When Nb3Si (Pm-3m) is measured, the volume is 18.79 Å³/atom (diffraction). At the r²SCAN level, A15 Nb3Si (Pm-3n) shows a volume of 16.6 Å³ per atom.

According to MACE-MPA-0 (machine-learned potential), NbTiN (P31m) (remark: without LO-TO splitting) has a highest zone-center phonon of 560 cm⁻¹.

At the LDA level, TiAl2Si (I4/mmm) shows a volume of 14.4 Å³ per atom.

According to PBEsol, HfNiAg (I4mm) has an elastic constant C13 of 114.8 GPa, an elastic constant C33 of 216.2 GPa, an elastic constant C44 of 65.95 GPa, a Drude plasma energy (mean over directions) of 4.252 eV, a Drude plasma energy (in the basal plane) of 4.564 eV and a Drude plasma energy (along c) of 3.546 eV.

According to RPA@r2SCAN, TiAgZn2 (Fm-3m) has a formation energy of -0.08 eV per atom.

As measured, MgSiAs2 (I-42d) has a band gap of 1.83 eV. At the HSE06 level, chalcopyrite MgSiAs2 shows a calculated smallest direct gap of 1.839 eV.

Measurements on TaPd3 (I4/mmm) find a volume of 15.01 Å³/atom (diffraction). At the vdW-DF3-opt1 level, TaPd3 (Fmmm) shows a volume of 15.1 Å³ per atom.

According to revTPSS, Al3GaSb2Bi2 (Fmm2) has a calculated band gap of 0.29 eV.

According to r2SCAN+rVV10, PtTe5 (Cmmm) (at 4.5 GPa) has a lattice constant a of 3.941 Å, a lattice constant b of 13.99 Å, a lattice constant c of 5.890 Å, a density of 8.516 g/cm³, a mean distance to the nearest neighbour of 2.819 Å and a shortest distance from Te to its first shell of neighbours of 2.671 Å.

According to PBEsol, AgGaCl3Br (P1) (+1% uniaxial strain parallel to [100]) has an energy relative to the unstrained cell of 0.050 meV/atom and a uniaxial stress, positive in tension of 0.052 GPa.

At the HSE06 level, Be2PbZnTe4 (P3m1) (on the lattice of Be2HgZnTe4) shows a calculated band gap of 1.01 eV.

According to LDA, ordered In0.5Al0.5S (C2) has a volume of 23.2 Å³ per atom.